Calculated properties

Q: What does DFT-r2SCAN give for Cd1 Fe2 Mn1 (#123)?
A: The density of states within about 0.2 eV of the Fermi energy is 0.743 states/eV per atom, the avg. Fermi velocity vF is 3.243 10⁵ m/s, the spin polarisation in the vicinity of the Fermi level is -54.85 %, the G_VRH is 47.68 GPa, the Young's modulus (Voigt–Reuss–Hill average) is 123.0 GPa and the C11 is 128.8 GPa.

Task: estimate the DFT-r2SCAN result for Cu2ZnTiS2Se2 (P1).
Answer: me* 0.79 m_0

Task: estimate the DFT-r2SCAN result for B5 Ga1 N3 Sb3 (#8).
Answer: average distance from the Sb site to its first coordination shell 2.470 Å

Task: estimate the DFT-HSE06 result for Ni4 O9 P2 (#62).
Answer: net magnetic moment μ 0.53 μ_B/atom

Task: estimate the WC result for H2 S1 Sr2 (#164) (+4.5% shear strain between [1-100] and [0001]).
Answer: median optical transition energy 6.222 eV

Q: What does DFT-r2SCAN give for Al1 Ru7 (#225)?
A: The cell volume per atom is 13.6 Å³ per atom.

Task: estimate the PBEsol+DMFT result for Ti2BiSb3 (Fmm2) (-0.5% biaxial strain in the (001) plane).
Answer: theoretical band gap Eg 0.00 eV

Task: estimate the DFT-PBEsol result for Cd1 Cu2 Se2 Si1 Te2 (#5) (-2% uniaxial strain along [001]).
Answer: me* 0.06 m_0

Q: What does DFT-r2SCAN give for Al4 In2 P5 Sb1 (#156) (+1% biaxial strain in the (10-10) plane)?
A: The cell volume per atom is 23.9 Å³ per atom.

Q: What does PET-OMat-S (machine-learned potential) give for Cd3HgSe2Te2 (Amm2) (remark: without LO-TO splitting)?
A: The highest Γ-point phonon frequency is 158 cm⁻¹.

Q: What does DFT-r2SCAN give for Al1 Au2 Y1 (#225)?
A: The density of states within about 0.2 eV of the Fermi energy is 0.400 states/eV per atom, the avg. Fermi velocity vF is 8.471 10⁵ m/s, the C11 is 135.0 GPa, the C12 is 98.23 GPa and the C44 is -10.57 GPa.

Q: What does r2SCAN+rVV10 give for h-boron nitride (+0.5% uniaxial strain along [1-100])?
A: The me* is 0.54 m_0.

In the lab, Si0.5Ge0.5 (alloy, amorphous) shows an optical gap of 1.43 eV (film, hydrogenated a-Si,Ge:H, about 50 at.% Ge, magnetron sputtered, Tauc plot).
Task: estimate the DFT-r2SCAN result for SiGe (P-6m2).
Answer: theoretical band gap Eg 0.57 eV

Q: What does PET-MAD-S 1.6 (machine-learned potential) give for F5 Fr2 Pd1 (#123) (+0.5% biaxial strain in the (001) plane)?
A: The cell volume per atom is 22.1 Å³ per atom.

Task: estimate the DD-r2SCANH result for Ba2ZrTiO6 (P4/mmm).
Answer: theoretical minimum vertical band gap 3.849 eV and median optical transition energy 9.742 eV

Q: What does OFR2 give for quaternary Heusler MnFeCoGa (#216) (+0.75% biaxial strain in the (001) plane) (remark: doubtful)?
A: The theoretical band gap Eg is 0.00 eV.

Q: What does DFT-HSE06 give for Pb3 S4 Zn1 (#215)?
A: The theoretical minimum vertical band gap is 1.934 eV and the hole conductivity effective mass (directional harmonic mean) is 0.603 m_0.

Q: What does r2SCAN+D3(BJ) give for ZnSeO4 (I41/a) (+1.5% uniaxial strain along [100])?
A: The median optical transition energy is 9.731 eV.

Task: estimate the optB88-vdW result for Hf3TaSe7Te (P3m1).
Answer: density of states within about 0.4 eV of the Fermi energy 0.269 states/eV per atom

Task: estimate the DFT (LDA) result for Hg1 Mg4 Pb1 Se4 Te2 (#8) (+3% biaxial strain in the (010) plane).
Answer: me* 0.22 m_0

In the lab, ScCuO2 (R-3m) shows an optical gap of 3.88 eV (3-layer polytype, powder, UV-vis absorption spectra).
Task: estimate the DFT-HSE06 result for delafossite ScCuO2 (#166).
Answer: theoretical band gap Eg 3.66 eV

Q: What does DFT-HSE06 give for Au3 Sn1 (#225)?
A: The density of states within about 0.2 eV of the Fermi energy is 0.210 states/eV per atom and the avg. Fermi velocity vF is 11.61 10⁵ m/s.

Task: estimate the SCAN result for Ti5RuFe4 (P4/mmm) (+1.6% uniaxial strain along [110]).
Answer: density of states within about 0.2 eV of the Fermi energy 0.189 states/eV per atom

Task: estimate the DFT-r2SCAN result for quadruple perovskite SrCu3Sn4O12.
Answer: bulk elastic modulus 197 GPa

Task: estimate the PBEsol0 result for C14H12Br4 (#2) (at 0.5 GPa).
Answer: theoretical minimum vertical band gap 4.324 eV

Task: estimate the HSE06+D3 result for C20H16Br2 (#2) (-1.6% biaxial strain in the (001) plane).
Answer: theoretical minimum vertical band gap 4.323 eV, elastic strain energy 0.580 meV/atom and mean in-plane normal stress in the tension-positive convention -0.317 GPa

Task: estimate the HSE12s result for Hf1 Pt1 S3 Te1 (#156) (+1.5% uniaxial strain along [0001]).
Answer: theoretical minimum vertical band gap 1.626 eV and median optical transition energy 3.686 eV

Task: estimate the DFT-PBEsol result for Hg1 S2 Se3 Zn4 (#160) (remark: without LO-TO splitting).
Answer: highest Γ-point phonon frequency 327 cm⁻¹

Q: What does MACE-MPA-0 (machine-learned potential) give for Au1 Ni1 Pd2 Sn4 (#164)?
A: The formation energy from the elements is -0.36 eV atom⁻¹.

Task: estimate the DFT-r2SCAN result for Pb2TiSiO6 (P4/mmm).
Answer: cell volume per atom 11.3 Å³ per atom

Task: estimate the DFT-PBEsol result for Ga5 La3 O14 Sn1 (#150) (-1% biaxial strain in the (0001) plane).
Answer: me* 0.40 m_0

Task: estimate the DFT-PBEsol result for TaMo3O8 (R-3) (remark: doubtful: the result may have an error that comes from the set-up or the analysis).
Answer: largest on-site spin moment 1.388 μB